Computed values

[PBEsol] InGa5AsBi5 (P3m1): density of states within about 0.4 eV of the Fermi level = 0.109 states/eV per atom
[vdW-DF2] BaCa3Mg4Sb4H4 (I4mm) (remark: doubtful: it includes the strain energy of another functional's geometry): formation energy = -0.72 eV/atom
[PBEsol] MnFeCo4Ga2 (P4/mmm, #123): net magnetic moment = 1.14 μB/atom
[mBEEF] CoCu2 (P-3m1, #164): volume = 11.3 Å³/atom
[EV93] ordered Ga0.625Al0.375As (R3m, #160), [11-20] axis strained uniaxially by +1%: mean electron effective mass = 0.09 m_e
[PET-MAD-S 1.6 (machine-learned potential)] SrAgIn (P-62m, #189) (remark: without LO-TO splitting): highest zone-center phonon frequency = 131 cm-1
[HSE12s] In8Al2P8BiSb (Pm, #6), (010)-plane biaxial strain: -2%: computed smallest direct gap = 0.602 eV
[PBEsol] Cr4AgHgSe8 (F-43m, #216): volume = 21.3 Å³/atom
[PBEsol] LaRuC2 (Amm2, #38): volume = 14.8 Å³/atom
[PBEsol+SOC] Fe4IrAl5 (P4/mmm, #123): density of states within about 0.2 eV of the Fermi level = 0.870 states/eV per atom, largest spin moment on one atom = 0.765 μB, largest orbital moment on one atom, in size = 0.052 μB
[PET-OMat-S+D3(BJ) (machine-learned potential)] C18H22Al2O4Se2 (P-1, #2), at 2 GPa: volume = 9.4 Å³/atom; vs experiment: C18H22Al2O4Se2 (P-1) at ambient pressure: volume = 11.39 Å³/atom (163 K, diffraction)
[PBEsol] Ta2CrGe3C6 (P3m1, #156), same cell size and shape as Ta2TiGe3C6: elastic constant C13 = 70.72 GPa, elastic constant C33 = 309.6 GPa, elastic constant C44 = 54.06 GPa, largest spin moment on one atom = 1.387 μB, Poisson's ratio (Hill average) = 0.270, longitudinal speed of sound in a polycrystal = 6.037 km/s
[MS-B86bl] Sn5SiGe6 (P3m1, #156), (0001)-plane biaxial strain: -2%: computed band gap = 0.00 eV
[PBEsol] Ba2ZnBi2 (Ibam, #72), [010] axis strained uniaxially by -1.2%: volume = 36.1 Å³/atom; vs experiment: unstrained Ba2ZnBi2 (Ibam): volume = 36.96 Å³/atom (200 K, diffraction)
[SevenNet-0 (machine-learned potential)] Ag2HgSnTe4 (Amm2): energy relative to the I-42m order = 16.82 meV/atom
[PBEsol] Hg4CdSe2Te3 (R3m): formation energy = -0.22 eV/atom
[SevenNet-0 (machine-learned potential)] CrVTiN3 (P3m1) (remark: not the ground state; without LO-TO splitting): highest zone-center phonon frequency = 659 cm-1
[HSE06] Sr2AuSbO6 (C2/m, #12), same cell size and shape as Sr2AuBiO6: computed band gap = 3.31 eV
[r²SCAN] K2MnGeF6 (R-3, #148), (0001)-plane biaxial strain: -2%: net magnetic moment = 0.50 μB/atom
[LDA] YGaN2 (R-3m, #166): computed smallest direct gap = 2.168 eV
[PBEsol] Zn2GaAl (C2/m), +2.4% biaxial strain in the (001) plane (remark: doubtful): energy relative to the unstrained cell = 4.184 meV/atom
[MACE-MPA-0 (machine-learned potential)] Ti2RuNiAs2 (I-42d, #122): lowest optical phonon at the zone centre (negative if imaginary) = 123.2 cm⁻¹
[WC] ordered Hf0.5Ti2.5Ga2 (P4/m, #83): computed band gap = 0.00 eV
[PBE0@PBE] Mg2Cd3ZnO6 (P2/m, #10), [010] axis strained uniaxially by -0.5%: computed smallest direct gap = 2.812 eV
[r2SCAN+rVV10] Re2MoTe6 (C2/m, #12), at 8 GPa: density of states within about 0.2 eV of the Fermi level = 0.442 states/eV per atom
[HISS] ordered La4AsSbSe0.5S1.5 (C2/m, #12): computed band gap = 0.00 eV
[HSE06] LiFeBr2I2 (C2), +1.5% biaxial strain in the (001) plane, other dimensions held: mean distance to the nearest neighbour = 2.458 Å, shortest distance from I to its first shell of neighbours = 2.553 Å, longest distance from I to its first shell of neighbours = 2.826 Å
[PBEsol] BaHgP (P6_3/mmc, #194): formation energy = -0.62 eV/atom
[PET-OMat-S (machine-learned potential)] Ga4Al3NAs6 (R3m, #160): lowest optical phonon at the zone centre (negative if imaginary) = 34.06 cm⁻¹
[r²SCAN] NiWSe4 (P2/c, #13), [100] axis strained uniaxially by +0.75%: density of states within about 0.4 eV of the Fermi level = 0.624 states/eV per atom, energy relative to the unstrained cell = 0.273 meV/atom, uniaxial stress, positive in tension = 0.606 GPa
[rMS-RPBEl] CaSnS2 (P4/mmm, #123): formation energy = -1.22 eV/atom
[MACE-MPA-0 (machine-learned potential)] Pt3FePdNi3 (P4mm, #99): elastic constant C44 = 101.7 GPa, Poisson's ratio (Hill average) = 0.336, longitudinal speed of sound in a polycrystal = 4.669 km/s, transverse speed of sound in a polycrystal = 2.322 km/s, elastic Debye temperature = 325.3 K